Simulation summary

In experiments on BaO6SrTi2 (alloy, Pm-3m), the smallest direct gap is 3.96 eV (film, optical transmittance). With HSE06, we obtain for BaO₆SrTi₂ (Pm, No. 6) (uniaxial strain ε = +3% along [100]) a computed smallest direct gap of 3.963 eV.
With RPBE, we obtain for YRu3SnSi (P-6m2) (+1.2% biaxial strain in the (0001) plane) a density of states within about 0.2 eV of the Fermi level of 0.947 states/eV per atom, a spin polarisation near the Fermi level of -19.18 % and a largest spin moment on one atom of 0.240 μB.
Calculations on CdPb₃S₆Sn₂ (Cmmm, No. 65) with r2SCAN yield a lattice constant a of 5.876 Å, a lattice constant b of 17.41 Å, a lattice constant c of 5.874 Å, a density of 6.432 g/cm³ and a mean distance to the nearest neighbour of 2.810 Å.
With PBE+D3(BJ), we obtain for BiSe₄V (P-6m2, No. 187) (biaxially strained by +1.5% in the (0001) plane) a magnetic moment of 0.2 μB per atom.
Calculations on Ga5AlP6 (Cm) with PBE+D3 yield a hole mass (harmonic mean over directions) of 0.226 m_e.
Calculations on monoclinic InSe (biaxially strained by +0.75% in the (010) plane) with PBE+D3(BJ) yield a longest distance from In to its first shell of neighbours of 2.819 Å and a strain normal to the (010) plane of -0.477 %.
With PBEsol, we obtain for Ga₂Se₃ (P6₁22, No. 178) (pressurized to 1.5 GPa) a change in volume of -4.077 %.
Calculations on C₂SiTa (P6₃mc, No. 186) with PBEsol yield a density of 7.966 g/cm³, a mean distance to the nearest neighbour of 1.954 Å, a lattice constant a of 3.188 Å, a lattice constant c of 11.04 Å and a mean distance from the Ta site to its 4 nearest neighbours of 2.068 Å.
Calculations on AgAsLi₂ (Cmcm, No. 63) with MACE-MPA-0 (machine-learned potential) yield a formation energy of -0.5 eV per atom.
Calculations on S₄TaW (Cm, No. 8) (uniaxial strain ε = +1.2% along [100]) with r2SCAN (remark: doubtful: the average over energy may be far from the value at the Fermi level itself, and can even change the other way) yield a density of states within about 0.4 eV of the Fermi level of 0.283 states/eV per atom.
With LDA, we obtain for B3 AlP (uniaxial strain ε = +0.75% along [001]) a volume of 20 Å³ per atom.
With PBE, we obtain for AlCo₃ (Immm, No. 71) a volume of 12 Å³ per atom.